We ran rVV10 on Pd2MnGa (Fm-3m) (on the lattice of Co2MnGa) and found that its magnetic moment per atom is 0.92 μ_B/atom.
We ran DFT-PBEsol on KMoBr6 (R-3m) (on the lattice of RbMoBr6) and found that its average DOS within approximately ±0.2 eV of the Fermi level is 0.644 states/eV per atom, its DOS spin polarization near E_F is 99.25 % and its maximum local spin moment is 0.879 μ_B.
We ran rSCAN on ZnCdTe2 (P-4m2, tetragonal) (+3% strain along [110], no Poisson relaxation) and found that its computed bandgap is 1.17 eV.
We ran optB88-vdW on Ag2TeI6 (R-3, rhombohedral) and found that its formation energy from the elements is -0.54 eV atom⁻¹.
When BaAgBi (P63/mmc, hexagonal) ((11-20) biaxial strain, ε = -1.5%) is calculated with PBE0 (remark: doubtful: the k-points may have missed a band edge, or a crossing of bands), the computed direct band gap is 0.505 eV.
When Fe3In2 (R-3m, rhombohedral) is calculated with DFT-PBEsol, the mass per unit volume is 8.651 g/cm^3, the average nearest-neighbor distance is 2.530 Å, the lattice parameter a is 5.218 Å, the c-axis lattice parameter is 19.40 Å and the In-site bond length averaged over the 9 nearest neighbours is 2.756 Å.
We ran r2SCAN+D3(BJ) on C34H30N4S2 (P-1, triclinic) and found that its cell volume per atom is 9.6 Å³/atom. In the lab, it shows a volume of 10.35 Å³/atom (293 K, diffraction).
When TiAg6Al6 (Immm, orthorhombic) is calculated with EAM (force field) (remark: without LO-TO splitting), the highest Γ-point phonon frequency is 303 cm⁻¹.
When Fe7Ni (Fm-3m, cubic) is calculated with DFT (r2SCAN) (remark: not the ground state), the DOS spin polarization near E_F is -72.75 % and the maximum local spin moment is 2.918 μ_B.
We ran GFN1-xTB (tight binding) on SnGe4Si7 (P3m1, trigonal) (remark: without LO-TO splitting) and found that its highest Γ-point phonon frequency is 449 cm⁻¹.
We ran r2SCANh on Rb2PbF2I4 (I4/mmm, tetragonal) (in the Cs2PbF2I4 lattice) and found that its computed bandgap is 1.26 eV.
We ran AM05 on V2RhPd (P4/mmm, tetragonal) (remark: doubtful: it includes the strain energy of another functional's geometry) and found that its formation energy from the elements is -0.30 eV atom⁻¹.
We ran PBEsol+DMFT on CuGa4MnSe8 (R3m, rhombohedral) ((0001) biaxial strain, ε = +4.5%) and found that its largest lasting magnetic moment of any d shell in the paramagnetic regime is 3.896 μ_B and its highest instantaneous on-site magnetic moment of the d electrons is 4.021 μ_B.
We ran PBEsol+DMFT on K2NbCl2Br4 (C2/m) (at 1.5 GPa) and found that its largest lasting magnetic moment of any d shell in the paramagnetic regime is 0.922 μ_B and its highest instantaneous on-site magnetic moment of the d electrons is 1.656 μ_B.
When Hf3VCo4 (P4/mmm, tetragonal) ((001) biaxial strain, ε = -2%) is calculated with SevenNet-l3i5 (machine-learned potential), the cell volume per atom is 14.8 Å³/atom.
We ran HSEsol on BaRuO3 (P21/m, monoclinic) and found that its Debye characteristic temperature from elastic data is 428.3 K.
We ran r2SCAN+rVV10 on IrTe6Br3 (R-3c, rhombohedral) (in the IrTe6I3 lattice) and found that its average nearest-neighbor distance is 2.766 Å and its Br-site bond length averaged over the 2 nearest neighbours is 2.943 Å.
We ran PET-OMat-S (machine-learned potential) on MgCd3S3Te (P3m1, trigonal) and found that its cell volume per atom is 27.7 Å³/atom.
When Hg4Se3Te (R3m, rhombohedral) (in the Cd4Se3Te lattice) is calculated with r2SCAN+rVV10, the computed bandgap is 0.00 eV.
When Ni9GeSb2 (P4/mmm, tetragonal) is calculated with PET-OMat-S (machine-learned potential), the lowest Γ-point phonon frequency excluding acoustic modes (imaginary reported as negative) is 82.34 cm⁻¹.
When MgIn2S4 (R-3m, rhombohedral) is calculated with r2SCAN+rVV10, the formation energy from the elements is -1.07 eV atom⁻¹.
When AlScGe2O7 (C2) is calculated with DFT-PBEsol, the cell volume per atom is 11.3 Å³/atom.
We ran hybrid DFT (HSE06) on ScRh5Sb (P4/mmm) and found that its computed bandgap is 0.00 eV.
We ran DFT-PBEsol on SnSi4CGe4 (I-4m2, tetragonal) and found that its cell volume per atom is 19.8 Å³/atom.